formula; space group; case; measured; method; remark; volume [Å³ per atom]
CaCu₄Sb₂; R-3m; -; -; r2SCAN+SOC; -; 18.3
AlB₄N₅; I-4m2; -1% uniaxial strain along [110]; -; DFT-PBEsol; -; 6.7
TeSeO4; Pmc21; -; TeSeO4 (P1): volume 15.14 Å³/atom (diffraction); rVV10; -; 15.2
AuPO₄; I-4; -; -; DFT-r2SCAN; -; 12.5
PdCu₄Bi; F-43m; -; -; WC; -; 14.3
Hf₂CrMn₃; R-3m; -; -; DFT-r2SCAN; doubtful; 15.5
Sc2GaAlN4; P4/mmm; at 2.5 GPa; -; DFT-PBEsol; -; 10.0
Hf2ZrS4Se2; Cm; -; -; MACE-MPA-0+D3(BJ) (machine-learned potential); -; 22.5
Sn₄SiGe₃; Cm; +1% uniaxial strain along [001]; -; SevenNet-0+D3(BJ) (machine-learned potential); -; 28.5
AuGa5; P-62m; -; -; DFT-r2SCAN; -; 17.9
Cs₂Rb₂TeHI; Imm2; -; -; rev-vdW-DF2; -; 44.0
Cd₄Hg₂S₄TeSe; P1; -; -; DFT (LDA); -; 26.4
TaV5Pd4; Cmmm; -; -; DFT-r2SCAN; -; 14.4
Hg₂Cd₃S₅; R3m; -; -; PET-OMat-S (machine-learned potential); -; 26.5
HfTi₂Al₄; I4/mmm; -; -; DFT-PBEsol; -; 16.7
CaSiPAs; I2₁2₁2₁; -; -; DFT-PBEsol; -; 22.2
Ga₄P₂AsSb; P3m1; -; -; DFT-PBEsol; -; 22.7
HfTiCN; P2/m; -; -; DFT-PBEsol; -; 10.7
MgHgSn2AsP3; P1; -; -; DFT-PBEsol; -; 25.6
Pb₃CdSe₄; C2/m; -; -; DFT-HSE06; -; 27.7
AlPO₄; P2₁; -1.2% biaxial strain in the (001) plane; unstrained AlPO4 (P3121): volume 12.86 Å³/atom (diffraction); r2SCAN+D3(BJ)-ATM; -; 14.5
Cs₂HgGeCl₆; Fm-3m; -; -; DFT-PBEsol; -; 28.8
rock-salt AlAs; Fm-3m; -; AlAs (F-43m): volume 22.67 Å³/atom (diffraction); MACE-MPA-0 (machine-learned potential); -; 18.4
BaAg₂Br₈; I422; -1% uniaxial strain along [110]; -; r2SCAN50+SOC; doubtful: it relaxed to a cell whose proportions differ from the given one's by over 8%; 33.7
RbNa₂H₃; Immm; -; -; PET-MAD-S 1.6 (machine-learned potential); -; 17.9
PtAu₃; C2/m; +1.2% biaxial strain in the (001) plane; -; SG4; -; 16.5
YScSbAsO₈; I-4m2; -; -; HISS; -; 12.8
ZnIn₂O₂Se₂; C2; -; -; DFT-HSE06; -; 21.8
AlSiO₃; P-31m; -; -; rMS-RPBEl; -; 11.6
Ag₂GeSeTe; P2₁/m; -; -; SevenNet-0 (machine-learned potential); -; 24.3
V₂Ni; Fmmm; -; -; DFT-r2SCAN; -; 12.1
WMoRu₂; I4/mmm; -; -; rMS-RPBEl; -; 14.6